1. D019 V3Sn in P63/mmc: vdW-DF3-opt2 density of electronic states g(E) within roughly 0.2 eV on either side of the Fermi level 1.345 states/eV per atom
2. UAu₂Si₂ in P4/nmm, no. 129: PBEsol+U (remark: not the ground state) density of electronic states g(E) within roughly 0.2 eV on either side of the Fermi level 1.690 states/eV per atom, spin polarization near the Fermi level 81.29 %, maximum local spin moment 2.350 Bohr magnetons; vs experiment: UAu2Si2 (I4/mmm): ordered moment = 0.9 μB (for U, give or take 0.1, in an up-up-down pattern of equal moments, at 2 K, by neutron diffraction and magnetisation, on a single crystal)
3. Ti₃Co₂Cu₂ in I4/mmm, no. 139, under 9 GPa pressure: PBEsol spin polarization near the Fermi level -15.02 %
4. In₄BiAs₂Sb in P-4m2, no. 115: MACE-MPA-0 (machine-learned potential) elastic tensor component C44 21.38 GPa, Poisson's ratio (Hill) 0.344, polycrystalline longitudinal sound velocity 3.314 km/s, shear sound speed (polycrystalline) 1.615 km/s, θ_D from elastic constants 167.0 K
5. Ca₂WInO₆ in Fm-3m, no. 225, under 2 GPa pressure: TM V/N 13.1 Å³/atom
6. Ta₆WSi in Pm-3, no. 200: PBEsol bulk modulus B 218 GPa
7. MoTlO₄ in Cmmm, no. 65: MACE-MPA-0 (machine-learned potential) frequency of the lowest Γ-point optical mode (negative values denote imaginary frequencies) 68.55 cm-1
8. ordered Hf₀.₅Zr₀.₅Fe₂ in F-43m, no. 216, +1% uniaxial deformation along [001]: r2SCAN+rVV10 V/N 14.6 Å³/atom
9. Hf₂ZrS₅Se in P3m1, no. 156: rev-vdW-DF2 heat of formation -1.66 eV atom⁻¹
10. FeIn3 in P42/mnm: HSE06 theoretical bandgap 0.55 eV
11. VFe2Al in P4/mmm: r2SCAN frequency of the lowest Γ-point optical mode (negative values denote imaginary frequencies) 210.2 cm-1
12. V5RhAl2 in P-4m2: MACE-MPA-0 (machine-learned potential) heat of formation -0.30 eV atom⁻¹
13. TaWCo4Al2 in P4/mmm: HSE06 (remark: doubtful: it includes the strain energy of another functional's geometry) heat of formation -0.42 eV atom⁻¹
14. Sc₆N in P-31m, no. 162, in the unit cell of Sc₆O: PBEsol density of electronic states g(E) within roughly 0.2 eV on either side of the Fermi level 1.560 states/eV per atom
15. Yb₄SiSe₃ in P2/c, no. 13: PBEsol V/N 23.5 Å³/atom
16. YIn3AlN5 in R3m: r2SCAN+D3(BJ)-ATM electron effective mass m* 0.13 m0